MoN2V (P-3m1), (10-10) face, 4.9 Å film by DFT (r2SCAN) => density of states within about 0.2 eV of the Fermi level 0.501 states/eV per atom
ordered Ta0.5Nb0.5C (R-3m), (010) face, 6.3 Å film by DFT (PBE) => density of states within about 0.2 eV of the Fermi level 0.413 states/eV per atom
ordered Mg0.25Zn0.75S0.5Se0.5 (Fmm2) by PBEsol0 => calculated band gap 3.58 eV
Ir2Pd (I4/mmm), Ni_{Ir} center, under -0.8% of biaxial strain in the (001) plane, 1 in 18 by DFT (PBEsol) => lattice constant a 2.699 Å, lattice constant c 11.59 Å, mean distance from the doped site to its 12 nearest neighbours 2.678 Å, change in volume per atom -0.482 %
ordered Mg0.5Zn0.5Se (R-3m), H_{i}^{0} center, 28-atom cell, from the pure elements by DFT-LDA (remark: doubtful: it includes the strain energy of another functional's geometry) => formation energy 0.89 eV
marcasite FeS2 (Pnnm), Br_{S} center, under +2% of biaxial strain in the (001) plane, 1 in 16 by DFT (PBE) => lattice constant a 4.525 Å, lattice constant b 5.519 Å, lattice constant c 3.398 Å, mean distance from the doped site to its 4 nearest neighbours 2.434 Å, change in volume per atom 1.196 %
Ba2O6SbV (P4/mmm) by DFT (PBE) => density of states within about 0.4 eV of the Fermi level 0.296 states/eV per atom, spin polarisation near the Fermi level 78.34 %, largest spin moment on one atom 1.115 μB
Ag5Co2Pd2Sn3 (P3m1) by DFT (PBEsol) => formation energy -0.02 eV per atom
ordered AlAs0.5Sb0.5 (P-4m2), Si_{As} center, 1 in 8 by PBE+D3(BJ) => calculated widest gap near the Fermi level 0.770 eV, calculated gap between filled and empty levels 0.000 eV
cubic SrTiO3 (Pm-3m), N substituting for O, 1 in 24 by optB88-vdW => net spin moment of the cell 1 μB, largest spin moment on one atom 0.603 μB
CuIInP (I2_12_12_1), Va_{P}^{0} center, 32-atom cell, from the pure elements by DFT (PBE) (remark: doubtful: it includes the strain energy of another functional's geometry) => formation energy 0.87 eV
ordered In0.5Ga0.5As (P3m1), Va_{In}^{0} center (site 1 of 3), 48-atom cell, from the pure elements by revPBE+D3(BJ) (remark: doubtful: it includes the strain energy of another functional's geometry) => formation energy 2.76 eV
Cu5NiO8 (R-3m) by CHGNet 0.3.0 (machine-learned potential) => volume 10.2 Å³ per atom
Nb2MnSi6 (C222), (001) surface, 19.6 Å film by MACE-MPA-0 (machine-learned potential) => surface energy 1.97 J/m²
C3Ge2Si3Sn2 (P3m1), Al_{Ge} center (4-fold site), 16.7% Al by WC => density of states within about 0.4 eV of the Fermi level 0.116 states/eV per atom
Ga2AlN2Sb (Cm) by DFT (PBE) => density 4.834 g/cm³, mean distance to the nearest neighbour 2.048 Å, lattice constant a 15.71 Å, lattice constant b 3.273 Å, lattice constant c 8.572 Å, β of the conventional cell 99.63 °
ordered WS0.5Se1.5 (P2_1/m) by PBE+D3(BJ) => lattice constant a 5.623 Å, lattice constant b 3.248 Å, lattice constant c 12.68 Å, density 9.128 g/cm³, mean distance to the nearest neighbour 2.472 Å, β of the conventional cell 90.44 °
ordered Zr0.2Ti0.8N (Immm) by SCAN => density of states within about 0.4 eV of the Fermi level 0.414 states/eV per atom
zinc-blende InSb (F-43m), (110) surface, 13.9 Å film by DFT (PBEsol) => electron affinity 3.99 eV [measured: electron affinity 4.59 eV (single crystal, (110) face, photoelectric threshold minus gap)]
IrSiTa (Pnma), (010) face, 3.8 Å film by DFT (PBEsol) => calculated band gap 0.00 eV
GaInNSb (R3m) by DFT (PBEsol) => volume 21.4 Å³ per atom
rhombohedral GeSe, sheet, 2 layers by HSE06@PBE => calculated band gap 1.54 eV [measured: GeSe (Pnma): band gap 1.26 eV (nanostructure, 4 layers, diffuse reflectance)]
ordered NiSi0.5Ge0.5 (Pmc2_1) by rev-vdW-DF2 => density of states within about 0.2 eV of the Fermi level 0.256 states/eV per atom
ordered Hf0.5Ti0.5H2 (R-3m), Zr_{Hf} center, 14.3% Zr by WC => density of states within about 0.4 eV of the Fermi level 0.391 states/eV per atom
fluorite-type LuH2 (Fm-3m), neutral C interstitial, 24-atom cell, H-rich by optB88-vdW => formation energy 1.32 eV
MgHgZnTe3 (P3m1), (11-20) surface, 11.2 Å film by PBE+D3 => ionization potential 5.18 eV
NRe3 (P-6m2), (11-20) face, 7.0 Å film by DFT-LDA (remark: doubtful: it includes the strain energy of another functional's geometry) => surface energy 4.22 J/m²
As2BiHf3Ru3 (P3) by DFT (PBE) => density of states within about 0.4 eV of the Fermi level 0.504 states/eV per atom
Ti4GeSi7 (C2), Zr substituting for Ti (site 2 of 3), 1 in 8 by DFT (PBE) => lattice constant a 8.664 Å, lattice constant b 8.377 Å, lattice constant c 4.873 Å, mean distance from the doped site to its 14 nearest neighbours 2.909 Å, change in volume per atom 2.247 %
CuPt-ordered Ga0.5Al0.5As, (11-20) face, 4.1 Å film by hybrid DFT (HSE06) => ionization potential 5.88 eV
BN (P-6m2), sheet, 2 layers by hybrid DFT (HSE06) (remark: doubtful) => electron affinity 0.97 eV [measured: BN (cubic, F-43m): electron affinity -0.3 eV]
LiBiCl4 (C2/m), sheet, 1 layer by r2SCAN+rVV10 (remark: doubtful: it includes the strain energy of another functional's geometry) => formation energy -1.42 eV per atom